crystal	space group	case	theory	remark	result	lab value
Na2CdZnF6	Fm-3m	-	DFT (r2SCAN)	-	formation enthalpy -2.6 eV atom⁻¹	-
tetragonal Fe4RhGa5	#123	-	DFT (LDA)	-	electronic density of states near the Fermi level (within about 0.2 eV) 0.901 states/eV per atom; electron spin polarization in an energy window around E_F -59.67 %; largest local spin magnetic moment μ_spin 0.686 Bohr magnetons	-
monoclinic ordered Zn0.5Cd0.5Se2	#14	-	DFT-PBEsol	-	calculated band gap 0.6 eV	-
monoclinic TiAsO4F	#12	-	DFT-PBEsol	-	calculated band gap 3.0 eV	-
monoclinic Fe4B3	#15	-	MACE-MPA-0 (machine-learned potential)	-	volume 9 Å3/atom	-
trigonal ordered MgPbS0.5Se1.5	#156	-	PBEsol+D3(BJ)	-	electron band mass 0.67 m_0	-
CsRbNiF5	Imm2	-	DFT-PBEsol	-	volume 20 Å3/atom	-
orthorhombic LaZrNO2	#51	-	HSE06@PBE	-	calculated direct band gap 2.547 eV	LaZrNO2 (Pnma): band gap 2.8 eV
rhombohedral B2Al5P7	#160	at a pressure of 8 GPa	DFT-PBEsol	-	volume 17 Å3/atom	-
monoclinic Sn4AtI7	#8	-	r²SCAN+rVV10	-	crystal density 5.314 g/cm³; mean nearest-neighbour distance 3.188 Å; lattice constant a 29.34 Å; length of lattice vector b 4.478 Å; unit cell dimension c 7.757 Å; β (conventional cell) 105.3 degrees	-
3R-CaGe2	-	-	LAK	-	volume 25 Å3/atom	-
trigonal Sn2TiSe6	#162	-	DFT (LDA)	-	electronic density of states near the Fermi level (within about 0.2 eV) 0.443 states/eV per atom	-
monoclinic NbTiSn2Se8	#12	-	DFT-PBEsol	-	electronic density of states near the Fermi level (within about 0.4 eV) 0.446 states/eV per atom	-
Y2N3	P-3m1	-	DFT (r2SCAN)	-	volume 14 Å3/atom	-
hexagonal Hf4NiGaN2	#187	-	PET-OMat-S (machine-learned potential)	-	C44 94.25 GPa; polycrystalline Poisson's ratio ν (Hill average) 0.276; longitudinal wave speed c_L in a polycrystal 4.793 km/s; transverse sound velocity v_t of the polycrystalline aggregate 2.666 km/s; elastic-constant Debye temperature T_D 358.6 K	-
cubic Rh3Ga	#225	-	MACE-MPA-0 (machine-learned potential)	-	volume 14 Å3/atom	-
SiGe3	P3m1	-	LAK	-	calculated direct band gap 0.779 eV	-
BaCdO2	P4/mmm	-	DFT (r2SCAN)	-	elastic-constant Debye temperature T_D 320.3 K	-
monoclinic ordered LiInTe1.5S0.5	#5	-	DFT-PBEsol	-	crystal density 4.624 g/cm³; mean nearest-neighbour distance 2.557 Å; lattice constant a 13.50 Å; length of lattice vector b 6.325 Å; unit cell dimension c 6.144 Å; β (conventional cell) 115.7 degrees	-
tetragonal YSc2P3	#139	-	DFT-PBEsol	-	formation enthalpy -1.6 eV atom⁻¹	-
triclinic NaC9H7O7	#2	uniaxially strained by -0.5% along [001]	DFT (r2SCAN)	without LO-TO splitting	highest optical phonon frequency at Γ 3606 cm⁻¹	-
trigonal Ti2Si2MoC5	#156	-	PBEsol+DMFT	-	max. long-lived d moment (PM state) 0.269 Bohr magnetons; largest unscreened (instantaneous) d-shell local moment 1.767 Bohr magnetons; ratio of the quasiparticle effective mass to the band mass 1.162	-
SO2	Aea2	-	rev-vdW-DF2	-	volume 17 Å3/atom	volume 18.45 Å³/atom (143 K, diffraction)
monoclinic Ba4PtNi	#12	-	r²SCAN+rVV10	-	calculated band gap 0.0 eV	-